First-principles data

With PBEsol, we obtain for WMo5 in P2/m a smallest interatomic separation of 2.707 angstrom.
With LDA, we obtain for a free-standing 2D crystal of Mo2Se3Te a CBM depth below vacuum of 3.92 eV.
Calculations on a (11-20) slab of Sm-type Li (t_film = 7.7 Å) with PBEsol yield a vacuum work function of 2.89 eV. When Li (phase not stated) is measured, the work function is 2.9 eV (polycrystal, not well substantiated, field emission).
Calculations on In2Pd8Se in P4/mmm with LDA yield a lattice parameter a of 3.963 angstrom and a cell length c of 10.88 angstrom. In the lab, it shows a = 4.005, c = 10.952 Å (powder diffraction).
Calculations on a neutral S vacancy in Ga4Se3S in P3m1 (32-atom cell) with PBE+D3(BJ) (remark: doubtful) yield a calculated maximum gap around the Fermi energy of 0.392 eV.
With rev-vdW-DF2, we obtain for ZrHfSe2Te2 in C2/m (remark: without LO-TO splitting) a highest phonon wavenumber at q = 0 (without LO–TO splitting) of 222 1/cm.
Calculations on Zr2Si2SO7 in Cm with MACE-MPA-0 (machine-learned potential) yield a mean atomic volume of 12.7 Å³ per atom.
With PBE, we obtain for a (010) slab of orthorhombic PbCsBr3 (t_film = 4.7 Å) a CBM depth below vacuum of 2.61 eV.
Calculations on a (10-10) slab of wurtzite InSb (t_film = 15.9 Å) with r²SCAN (remark: doubtful: it includes the strain energy of another functional's geometry) yield a surface energy σ of 0.39 J/m^2.
With PBEsol, we obtain for the Te_I defect (11-fold site) in BaI2 in P-62m (doped with 5.56% tellurium) a total spin moment m_s of the cell of 1 Bohr magnetons.
With PBE+D3(BJ), we obtain for Hf2ZrS6 in C2/m (remark: without LO-TO splitting) a highest phonon wavenumber at q = 0 (without LO–TO splitting) of 329 1/cm.
With PBEsol, we obtain for the In_Si defect (site 2 of 2) in Si5GeN8 in I-4 (doped with 20% indium) a total spin moment m_s of the cell of 0.986 Bohr magnetons and a largest on-site spin moment of 0.108 Bohr magnetons.
With PBEsol, we obtain for InSe in Pnnm a mean atomic volume of 25.5 Å³ per atom.
With PBE+D3(BJ), we obtain for Li2Al2Si3GeO12 in P1 a CBM effective mass of 0.52 m0.
With PBEsol, we obtain for a (0001) slab of GaInO3 in R-3 (t_film = 18.8 Å) a CBM depth below vacuum of 4.59 eV.
With PBEsol, we obtain for Zn2SeTe in P-4m2 a Hill-averaged shear modulus G_H of 25.64 GPa, a Young's modulus (Voigt–Reuss–Hill average) of 66.91 GPa, an elastic stiffness c11 of 98.56 GPa, an elastic stiffness c12 of 27.55 GPa, an elastic stiffness c13 of 45.99 GPa and an elastic stiffness c33 of 78.35 GPa.
Calculations on a (110) film of LiI (about 10 Å thick) with LDA yield a CBM depth below vacuum of 2.41 eV.
Calculations on a (11-20) slab of delta-WN in P-6m2 (t_film = 5.7 Å) with WC yield a vacuum work function of 4.30 eV. In the lab, WN (phase not stated) shows a work function of 5 eV.
Calculations on a free-standing 2D crystal of Al4Te2SeS with PBEsol yield a CBM depth below vacuum of 3.94 eV.
With LDA, we obtain for Si substituting for As in NaSn2As2 in R-3m (1 in 14) an average DOS within approximately ±0.4 eV of the Fermi level of 0.308 states/eV per atom.
With PBE, we obtain for a (110)-oriented film of V2CB (~8 Å thick ({100} of the parent cubic lattice), outermost V replaced by Cr) an average nearest-neighbour interatomic distance of 2.013 angstrom, a distance between the outermost atomic planes of 6.535 angstrom and a d_NN between a substituted site and the rest of the film of 1.880 angstrom.
With PBE, we obtain for a (100) slab of Ni3Fe2 in C2/m (t_film = 3.6 Å) a surface energy σ of 2.15 J/m^2.
Calculations on SiAl2 in P-3m1 with PBE yield an average DOS within approximately ±0.4 eV of the Fermi level of 0.434 states/eV per atom.
With PBEsol, we obtain for a (100) slab of NiCoSi4 in C2/m (t_film = 12.3 Å) a vacuum work function of 4.93 eV.
Calculations on the N_O defect (site 4 of 5) in In2GeSiO7 in Cm (sublattice concentration 1/21) with HSE06@PBE yield a calculated maximum gap around the Fermi energy of 3.062 eV, a calculated energy of the lowest unoccupied state relative to the highest occupied state of 3.062 eV, a total spin moment m_s of the cell of 1 Bohr magnetons and a largest on-site spin moment of 0.301 Bohr magnetons.
With SevenNet-0 (machine-learned potential), we obtain for MnP-type CrP a formation enthalpy of -0.63 eV per atom. Measurements on CrP (Pnma) find a formation enthalpy of -124 kJ/mol (give or take 0.044, at 298 K, by chemical transport).
Calculations on Co3Ge2S2 in R-3m with PBEsol yield a magnetic moment of 0.06 Bohr magnetons per atom.
With PBE, we obtain for a neutral Al vacancy (4-fold site) in BaAl4 in Immm (under -3% of biaxial strain in the (100) plane, 25-atom cell, Ba-rich) an E_form of 0.69 eV.
Calculations on AgCo3 in I4/mmm with EAM (force field) (remark: without LO-TO splitting) yield a highest phonon wavenumber at q = 0 (without LO–TO splitting) of 261 1/cm.
With r²SCAN, we obtain for a neutral Si-on-Ge antisite in Ge3Si3N8 in R3 (28-atom cell, from the pure elements) (remark: doubtful: it includes the strain energy of another functional's geometry) an E_form of -2.60 eV.
Calculations on the (11-20) surface of Ga2NP in P3m1 (5.3 Å film) with PBE yield a valence band maximum below the vacuum level of 5.41 eV.
Calculations on GaInP2 in Pmn21 with revTPSS (remark: doubtful: it includes the strain energy of another functional's geometry) yield a formation enthalpy of -0.23 eV per atom.